First-principles data

crystal & space group & method & volume per atom [A^3/atom] & experiment \\
\hline
AuLuPbSe$_3$ & Cmc2$_1$, #36 & rev-vdW-DF2 & 26.5 & - \\
Re$_5$ScB$_3$ & Fmmm, #69 & r2SCAN & 11.8 & - \\
Sr(N3)2 & Fddd & r2SCAN & 14.9 & - \\
FeKCl$_3$ & Pnma, #62 & r2SCAN+U+rVV10 & 23.2 & volume = 23.71 Å³/atom (diffraction) \\
NbSbO$_4$ & Pnc2, #30 & r2SCAN+U & 13.5 & NbSbO4 (Pna21): volume = 13.47 Å³/atom (diffraction) \\
MnNa$_2$Cl$_4$ & Pbam, #55 & r2SCAN+U & 22.6 & volume = 22.66 Å³/atom (diffraction) \\
FeO$_3$H$_3$ & R3c, #161 & r2SCAN+rVV10 & 7.7 & - \\
ZnAg$_2$La$_2$ & P4/mbm, #127 & r2SCAN & 26.2 & - \\
ZnLi$_2$B$_2$ & R$\bar{3}$m, #166 & r2SCAN & 11.9 & - \\
SrMg(CO3)2 & R32 & HSE06 & 11.7 & - \\
Zn$_3$Te$_2$I$_2$ & Fmm2, #42 & r2SCAN+rVV10 & 31.3 & - \\
Mg$_3$Si$_2$S$_7$ & P1, #1 & HSEsol & 22.3 & - \\